DFT results

GGA-PBEsol predicts that cubic diamond (carbon) (+1% biaxial strain in the (001) plane) has an ε_s of 6. In the lab, C (diamond, Fd-3m) shows a static permittivity of 5.5 (undoped).
PET-OMat-S (machine-learned potential) predicts that cubic sodium selenoantimonate (+1.5% biaxial strain in the (001) plane) has a volume of 28 Å³/atom. As measured, unstrained Na3SbSe4 (I-43m) has a volume of 26.38 Å³/atom (diffraction).
SCAN gives pyrite FeS2 [Pa-3] a theoretical energy gap of 0.8 eV.
GGA-PBE gives face-centered cubic lanthanum (+2% biaxial strain in the (001) plane) an electronic density of states near the Fermi level (within about 0.2 eV) of 1.974 states/eV per atom, a mean Fermi speed of 3.947 10⁵ m/s, an orientationally averaged unscreened plasma frequency of 5.116 eV, a Drude ħω_p (ab-plane component) of 5.125 eV, a Drude plasma energy ħω_p along the c axis of 5.098 eV and a directionally averaged resistivity–mean free path product of 8.149 10⁻¹⁶ Ω m².
GGA-PBEsol gives T2-Al2MgC2 (-3% uniaxial strain along [11-20]) a cell parameter a of 3.382 angstrom, a lattice constant c of 5.798 angstrom, a density ρ of 3.024 g/cm³, a ⟨d_NN⟩ of 2.073 angstrom, a shortest Al nearest-neighbour distance of 1.983 angstrom and a distance from Al to its farthest first-shell neighbor of 2.211 angstrom. In the lab, unstrained Al2MgC2 (P-3m1) shows a = 3.377 Å.
GGA-PBE gives diamond-cubic germanium [#227] (remark: without LO-TO splitting) a maximum zone-center phonon frequency (no LO-TO splitting) of 275 cm-1. As measured, it has a highest zone-centre phonon of 300.7 cm⁻¹ (diamond, single crystal, 298 K, Raman scattering).
GGA-PBEsol gives chalcopyrite AgGaSe2 [I-42d] (remark: doubtful: the gap is so narrow that the bands may be inverted) a hole effective mass (harmonic mean over directions) of 0.085 m_0.
GGA-PBEsol predicts that GaBPSb [P3m1] has a volume of 19 Å³/atom.
GGA-PBEsol predicts that intermetallic TaWMo2 [#225] has a lowest zone-centre optic mode frequency (negative when imaginary) of 166.4 cm-1, a λ_e-ph of 0.262 and an electronic mean free path at T = 300 K of 17.76 nm.
r²SCAN gives zirconium tantalum carbide (ZrTaC2) [#123] (1 + 1 superlattice) a volume of 12 Å³/atom.
GGA-PBEsol predicts that sodium aluminum silicide (NaAlSi) [#129] has a bulk modulus K of 43 GPa.
PBE+D3(BJ) predicts that antifluorite dimagnesium carbide has a theoretical energy gap of 0.7 eV.
GGA-PBE gives LiF [Fm-3m] (+1% uniaxial strain along [001]) a theoretical E_g^dir of 8.708 eV. Experiment gives unstrained LiF (rock-salt, Fm-3m) a band gap of 14.0 eV (approximate).
GGA-PBEsol predicts that hexagonal lithium phosphide (+2% biaxial strain in the (0001) plane, other dimensions held) has a theoretical energy gap of 0.7 eV.
r²SCAN predicts that InBP2 [#115] has a theoretical energy gap of 0.5 eV.
GGA-PBEsol gives rhombohedral sodium azide a stiffness matrix element C44 of -0.67 GPa.
PBE+D3 predicts that K2Te [Fm-3m] (+2% biaxial strain in the (001) plane, other dimensions held) has a strain energy of 2.749 meV per atom and an average in-plane normal stress (+ tensile, − compressive) of 0.537 GPa.
EAM (force field) gives intermetallic W7Ti [#115] a volume of 17 Å³/atom.
optB88-vdW predicts that B1 barium selenide (at 6 GPa) has a hole effective mass (harmonic mean over directions) of 0.396 m_0.
GGA-PBEsol predicts that rock-salt scandium arsenide (+1% biaxial strain in the (001) plane) has a volume of 20 Å³/atom. As measured, unstrained ScAs (Fm-3m) has a volume of 20.39 Å³/atom (diffraction).
RPBE gives Li2CaGeO4 [I-42m] a theoretical E_g^dir of 4.061 eV.
HSE06 gives rock-salt strontium sulfide [#225] (at 6 GPa) a theoretical E_g^dir of 3.703 eV. Measurements on SrS (NaCl type, Fm-3m) at ambient pressure find a smallest direct gap of 4.83 eV (single crystal, 2 K, direct gap at X point).
GGA-PBE predicts that intermetallic NbIr [#51] has an electronic density of states near the Fermi level (within about 0.2 eV) of 1.007 states/eV per atom and a mean Fermi speed of 4.093 10⁵ m/s.
GGA-PBEsol predicts that gallium aluminum antimonide (GaAlSb2) [#115] (+1.5% biaxial strain in the (001) plane) has a lowest zone-centre optic mode frequency (negative when imaginary) of 57.94 cm-1, a mean κ_lat (T = 300 K) of 32.31 W/m-K, a κ_ph(300 K) perpendicular to the c axis of 33.93 W/m-K, a lattice thermal conductivity parallel to c (300 K) of 29.09 W/m-K and a lattice thermal conductivity (κ_xx + κ_yy + κ_zz)/3 at 300 K with one isotope per element of 32.98 W/m-K.